{"formula": "trigonal Cs3Sb2Cl9", "sg": "P321", "case": "geometry optimized at the r²SCAN+rVV10 level", "xc": "G0W0 from r²SCAN", "computed direct gap Eg^dir [eV]": 3.99, "experiment": "Cs3Sb2Cl9 (orthorhombic beta phase, Pnma): optical gap = 2.98 eV (UV-vis diffuse reflectance)"}
{"formula": "EuCdGeS4", "sg": "Ama2", "case": "geometry optimized with r2SCAN", "xc": "PBE0", "computed direct gap Eg^dir [eV]": 2.85, "experiment": "band gap = 2.5 eV (orthorhombic)"}
{"formula": "K3SmGa3B12S12I", "sg": "P6_322", "case": "geometry optimized with r2SCAN", "xc": "DD-r²SCANH", "remark": "4f levels left out", "computed direct gap Eg^dir [eV]": 4.31, "experiment": "optical gap = 2.35 eV (diffuse reflectance)"}
{"formula": "orthorhombic CsPbBr3", "sg": "Pnma", "xc": "optB86b-vdW", "remark": "it relaxed far from the starting structure", "computed direct gap Eg^dir [eV]": 2.06}
{"formula": "EuVO4", "sg": "I4_1/amd", "xc": "r²SCAN0", "computed direct gap Eg^dir [eV]": 4.93}
{"formula": "scheelite-type BaWO4", "sg": "I4_1/a", "case": "geometry optimized with r2SCAN", "xc": "B3LYP", "computed direct gap Eg^dir [eV]": 6.68}
{"formula": "cubic BAs", "sg": "F-43m", "xc": "HSE06+D3", "computed direct gap Eg^dir [eV]": 4.16, "experiment": "smallest direct gap = 4.12 eV (zinc blende, 300 K, spectroscopic ellipsometry)"}
{"formula": "InSb2Se4Br", "sg": "C2/m", "case": "geometry optimized at the r²SCAN+rVV10 level", "xc": "r²SCAN0", "computed direct gap Eg^dir [eV]": 2.41, "experiment": "band gap = 1.35 eV (UV-vis diffuse reflectance)"}
{"formula": "CaSiN2", "sg": "Pbca", "xc": "HSE06 hybrid DFT", "computed direct gap Eg^dir [eV]": 4.82, "experiment": "optical gap = 4.16 eV (orthorhombic, powder, diffuse reflection spectrum)"}
{"formula": "Rb2Cu2TiS4", "sg": "P4_2/mcm", "xc": "r²SCAN+D3", "computed direct gap Eg^dir [eV]": 2.07}
{"formula": "red bronze KMo3O9", "sg": "C2/m", "xc": "HSEsol", "computed direct gap Eg^dir [eV]": 1.18}
{"formula": "Ti3O5(OH)2", "sg": "C2/m", "case": "geometry optimized at the r²SCAN+rVV10 level", "xc": "PBEsol-1/2", "computed direct gap Eg^dir [eV]": 4.20, "experiment": "Ti3O5(OH)2 (layered trititanate, C2/m): band gap = 3.65 eV (nanostructure, UV-vis diffuse reflectance)"}
{"formula": "vacancy-ordered double perovskite Cs2TeI6", "case": "geometry optimized at the r²SCAN+rVV10 level", "xc": "r²SCANh", "computed direct gap Eg^dir [eV]": 2.21}
{"formula": "LaCuOS", "sg": "P4/nmm", "case": "geometry optimized with r2SCAN", "xc": "an optimally tuned hybrid with spin-orbit coupling", "computed direct gap Eg^dir [eV]": 3.17, "experiment": "band gap = 3.1 eV"}
{"formula": "Ba4Ge3S9Cl2", "sg": "P6_3", "case": "geometry optimized at the r²SCAN+rVV10 level", "xc": "G0W0 from r²SCAN", "computed direct gap Eg^dir [eV]": 4.53, "experiment": "band gap = 2.91 eV (hexagonal)"}
{"formula": "skutterudite CeRu4P12", "case": "geometry optimized with r2SCAN", "xc": "LAK", "computed direct gap Eg^dir [eV]": 0.48, "experiment": "band gap = 0.09 eV (filled skutterudite, resistivity)"}